Relaxed structures from a DFT study of interstitial C in SrTiO3 (Pm-3m)

They can include metastable forms and reference structures, such as a clean host or a free molecule. Learned potentials proposed many of the starting structures, and made any amorphous part.

A periodic cell (1 C, 36 O, 12 Sr and 12 Ti atoms, charge +3, net moment 1 μB), relaxed in DD-RSH-CAM with forces of up to 0.12 eV/Å left:
61
Lattice="3.9067 7.8133 3.9067 3.9067 3.9067 -7.8133 -3.9067 7.8133 -3.9067" pbc="T T T"
Ti 1.962 9.815 -9.602
Ti 1.965 13.596 -9.629
O 1.964 11.729 -9.445
O 1.93 5.981 -7.829
Sr 0.039 7.804 -7.798
Sr 3.842 7.827 -7.757
O 1.936 9.611 -7.813
Sr 0.002 11.754 -7.815
O 1.942 13.839 -7.807
Sr 3.877 15.6 -7.773
Sr 3.959 11.708 -7.737
Ti -1.959 9.932 -6.007
O 1.994 11.726 -5.966
O 3.919 5.828 -5.902
O 3.908 9.743 -5.874
Ti 1.969 13.66 -5.859
O 3.889 13.721 -5.86
O 3.904 17.608 -5.894
Ti 1.944 5.857 -5.839
O 1.964 7.815 -5.754
O -0.021 9.809 -5.838
Ti 1.965 9.784 -5.79
O 5.85 11.733 -5.796
O 0.015 13.616 -5.833
O 1.926 15.636 -5.728
C -1.754 7.82 -4.666
O -2.03 6.636 -4.081
O -2.029 9.005 -4.075
Sr 3.954 11.679 -3.961
O 1.971 2.083 -3.893
Sr 0.037 3.94 -3.913
O 1.992 5.776 -3.878
Sr 3.944 7.816 -3.91
O 5.838 9.648 -3.904
O 1.987 9.873 -3.892
Sr 0.017 11.687 -3.9
Sr 7.469 11.722 -3.852
O 1.963 13.543 -3.895
Sr 0.443 7.814 -3.748
Ti 1.953 13.512 -2.089
O 1.882 15.636 -2.078
O -0.01 2.024 -1.978
O 0.007 5.899 -1.986
O -0.003 9.736 -2.001
Ti 5.857 9.728 -1.992
O 5.814 11.735 -2.026
O -0.007 13.609 -1.968
Ti 1.996 5.872 -1.896
O 2.068 7.812 -1.948
Ti 2 9.751 -1.864
O 3.901 9.804 -1.915
O 3.868 13.669 -1.927
O 1.937 3.893 -1.732
O 1.945 11.741 -1.731
O 1.951 5.95 0.006
Sr 3.855 7.813 0.005
O 1.928 9.684 -0.001
O 1.942 3.836 1.736
O 1.947 11.81 1.733
Ti 1.97 5.798 1.908
Ti 1.969 9.805 1.951

A periodic cell (1 C, 36 O, 12 Sr and 12 Ti atoms, net moment 2 μB), relaxed in DD-RSH-CAM with forces of up to 0.16 eV/Å left:
61
Lattice="3.9067 7.8133 3.9067 3.9067 3.9067 -7.8133 -3.9067 7.8133 -3.9067" pbc="T T T"
O -0.008 9.816 -9.702
O 2.002 9.722 -7.799
O 1.922 13.712 -7.821
Sr 3.928 15.643 -7.774
Sr 0.018 11.668 -7.725
C 3.905 5.413 -5.925
Ti 1.761 5.884 -5.872
O 3.948 6.673 -5.89
O -1.892 7.817 -5.85
Ti 1.94 9.716 -5.874
Ti -1.944 9.762 -5.855
O -0.011 9.852 -5.887
O 2.006 11.706 -5.882
Ti 1.97 13.677 -5.888
O 3.905 13.684 -5.916
Ti 5.851 13.671 -5.864
O 1.696 7.827 -5.833
O 3.916 9.631 -5.817
O 5.811 11.71 -5.823
O 0.011 13.636 -5.814
O 1.942 15.603 -5.824
Sr 0.025 11.736 -3.958
Sr 3.895 11.695 -3.952
Sr 3.881 15.658 -3.951
O 2.002 5.862 -3.914
Sr -0.014 7.822 -3.896
O 5.905 9.732 -3.894
O -1.861 9.775 -3.877
O 1.93 9.778 -3.895
O 2.015 13.639 -3.893
O 5.755 13.698 -3.872
Sr 3.929 7.881 -3.755
O 0.022 5.804 -2.027
Ti -1.95 5.923 -1.984
Ti 1.96 5.866 -2.002
O 1.978 7.782 -1.961
O 3.88 9.716 -1.972
Ti -1.781 9.801 -1.955
Ti 1.994 9.776 -1.951
O 5.674 11.654 -1.955
O -1.653 11.757 -1.958
Ti 1.892 13.671 -1.987
O 0.026 13.784 -2.024
O -0.003 1.919 -1.872
O 1.933 3.899 -1.949
O -1.78 7.748 -1.914
O 0.053 9.674 -1.878
Ti 5.871 9.828 -1.95
O 1.897 11.703 -1.925
O 3.85 13.59 -1.863
Sr -0.016 3.988 -0.201
O 1.898 5.861 0.006
Sr 0.024 7.791 0.009
Sr 3.905 7.818 -0.012
O 2.015 9.737 0.017
O 5.813 9.76 0.022
Sr 3.885 11.702 0.004
O 1.871 13.679 0.012
Ti 1.931 5.803 1.92
O 1.954 11.695 1.943
Sr 3.87 7.725 3.774

A periodic cell (1 C, 36 O, 12 Sr and 12 Ti atoms), relaxed in DD-RSH-CAM with forces of up to 0.25 eV/Å left:
61
Lattice="3.9067 7.8133 3.9067 3.9067 3.9067 -7.8133 -3.9067 7.8133 -3.9067" pbc="T T T"
O -0.002 9.827 -9.716
O 1.954 5.88 -7.764
O 1.992 9.722 -7.796
O 1.866 13.695 -7.831
Sr 3.921 15.643 -7.783
Sr 0.019 11.615 -7.696
C 3.903 5.448 -5.891
Ti 1.828 5.918 -5.874
O 3.97 6.678 -5.884
Ti 1.946 9.723 -5.862
Ti -1.956 9.754 -5.862
O -0.02 9.874 -5.851
O 2.009 11.708 -5.884
Ti 1.962 13.678 -5.876
O 3.904 13.685 -5.895
O -1.873 7.818 -5.844
O 1.671 7.853 -5.827
O 3.911 9.622 -5.817
O 5.805 11.713 -5.817
O 0.014 13.621 -5.788
O 1.941 15.59 -5.839
Sr 3.886 15.653 -3.957
O 2.096 5.847 -3.938
Sr -0.029 7.83 -3.889
O 5.895 9.738 -3.893
O -1.976 9.759 -3.864
O 1.947 9.784 -3.89
Sr 0.018 11.73 -3.938
Sr 3.903 11.706 -3.935
O 2.02 13.64 -3.894
O 1.94 17.554 -3.876
Sr 3.92 7.918 -3.724
O 0.04 5.782 -2.054
O 1.932 3.892 -1.952
Ti -1.945 5.928 -1.995
Ti 1.969 5.864 -2.003
O 1.969 7.772 -1.973
Ti -1.864 9.827 -1.958
Ti 1.955 9.778 -1.951
O 5.654 11.632 -1.951
O -1.626 11.791 -1.953
Ti 1.922 13.669 -1.988
O 0.032 13.813 -2.018
O -1.755 7.724 -1.913
O 0.04 9.67 -1.907
O 3.87 9.698 -1.947
Ti 5.863 9.836 -1.948
O 1.89 11.703 -1.926
O 3.867 13.585 -1.873
Sr -0.011 4.014 -0.227
O 1.889 5.871 -0.005
Sr 0.014 7.801 0.002
Sr 3.902 7.814 -0.02
O 1.98 9.731 0.018
Sr 3.888 11.7 -0.022
O 1.873 13.664 0.003
Ti 1.935 5.809 1.914
Ti 1.943 9.762 1.931
O 1.957 11.681 1.949
O 3.902 9.722 1.982
Sr 3.871 7.703 3.755

A periodic cell (36 O, 12 Sr and 12 Ti atoms), relaxed in DD-RSH-CAM with forces of up to 0.24 eV/Å left:
60
Lattice="3.9067 7.8133 3.9067 3.9067 3.9067 -7.8133 -3.9067 7.8133 -3.9067" pbc="T T T"
O 1.952 11.722 -9.764
Sr 0.04 7.816 -7.805
O 1.96 9.763 -7.83
Sr 0.043 11.719 -7.804
O 1.944 13.674 -7.806
O 3.902 5.852 -5.871
O 1.949 7.798 -5.868
O 5.853 7.82 -5.864
Ti -1.908 9.775 -5.865
O -0.01 9.757 -5.872
O 3.898 9.765 -5.864
O 1.946 11.709 -5.872
Ti 2.006 13.684 -5.86
O 3.898 13.666 -5.876
O 1.95 15.618 -5.863
O 3.894 17.58 -5.862
Ti 2.008 5.868 -5.83
Ti 2 9.776 -5.837
Sr 0.036 3.904 -3.887
O 1.96 5.851 -3.922
Sr -3.864 7.805 -3.898
Sr 0.037 7.813 -3.895
Sr 3.954 7.811 -3.894
O -1.947 9.766 -3.903
O 1.948 9.759 -3.928
O 5.867 9.76 -3.912
Sr 0.049 11.718 -3.896
Sr 3.95 11.72 -3.892
O 1.962 13.662 -3.906
O 5.85 13.671 -3.926
O 1.95 3.899 -1.952
O -0.008 5.854 -1.968
O 3.895 5.855 -1.95
O 1.945 7.801 -1.969
Ti -1.897 9.742 -1.958
O -0.009 9.767 -1.95
O 3.895 9.754 -1.97
O 1.955 11.71 -1.962
O 5.849 11.706 -1.961
O -0.006 13.667 -1.966
O 3.907 13.666 -1.953
O 1.952 15.622 -1.956
Ti -1.904 5.832 -1.937
Ti 2.006 5.864 -1.927
Ti 2.008 9.767 -1.925
Ti 5.913 9.776 -1.944
Ti 2.005 13.679 -1.944
Sr 0.035 3.898 0.018
O 1.943 5.859 -0.013
Sr 0.043 7.809 0.014
Sr 3.958 7.81 0.015
O 1.961 9.755 -0.023
O 5.852 9.764 -0.001
Sr 0.053 11.711 0.008
O 1.948 13.675 -0.007
O 1.951 7.815 1.94
O 1.947 11.718 1.94
Ti 2.002 5.837 1.972
Ti 2.003 9.744 1.983
O 3.901 9.761 1.957

A periodic cell (1 C, 36 O, 12 Sr and 12 Ti atoms, charge -1, atomic moments summing to 0.7 μB), relaxed in r2SCAN with forces of up to 0.18 eV/Å left:
61
Lattice="3.9067 7.8133 3.9067 3.9067 3.9067 -7.8133 -3.9067 7.8133 -3.9067" pbc="T T T"
O 1.957 7.797 -9.736
O -0.008 9.819 -9.671
O 2.036 9.786 -7.811
Sr 3.899 11.704 -7.81
O 1.842 13.66 -7.812
Sr 3.916 15.619 -7.781
Sr -0.004 11.668 -7.727
O 3.905 13.71 -5.955
C 3.902 5.352 -5.94
Ti 1.929 5.889 -5.863
O 3.903 6.69 -5.908
O 1.643 7.858 -5.893
Ti 1.954 9.712 -5.859
Ti -1.942 9.757 -5.855
O -0.021 9.898 -5.904
O 5.777 11.713 -5.871
Ti 1.961 13.666 -5.871
Ti 5.851 13.661 -5.852
O 1.925 15.61 -5.872
O -1.856 7.818 -5.786
O 3.906 9.612 -5.777
O 2.031 11.716 -5.831
O 0.008 13.61 -5.744
O 2.088 5.938 -3.912
Sr 0.003 7.811 -3.893
O 1.886 9.734 -3.892
O -1.895 9.844 -3.896
O 5.934 9.789 -3.897
Sr 0.019 11.717 -3.913
Sr 3.908 11.701 -3.904
O 2.069 13.689 -3.897
O 5.763 13.653 -3.892
Sr 3.89 15.638 -3.943
Sr 3.924 7.887 -3.763
O 0.022 5.805 -2.086
O 0.019 13.821 -2.083
O 1.907 3.9 -2.016
Ti -1.965 5.913 -1.977
Ti 1.95 5.858 -1.986
O -1.767 7.748 -1.989
O 3.871 9.731 -2.003
Ti -1.938 9.793 -1.961
O 1.859 11.707 -1.979
Ti 1.972 13.662 -1.966
O -0.004 1.89 -1.863
O 1.987 7.785 -1.901
Ti 1.927 9.762 -1.941
Ti 5.849 9.821 -1.939
O 5.66 11.654 -1.881
O -1.642 11.766 -1.908
O 0.028 9.661 -1.842
O 3.863 13.568 -1.838
Sr -0.022 3.997 -0.2
Sr -0.01 15.513 -0.137
O 1.843 5.819 -0.009
Sr 3.908 7.819 -0.013
O 5.796 9.687 0.023
O 2.033 9.785 0.015
Sr 3.882 11.704 -0.003
O 1.818 13.613 -0.004
Ti 1.96 5.8 1.935
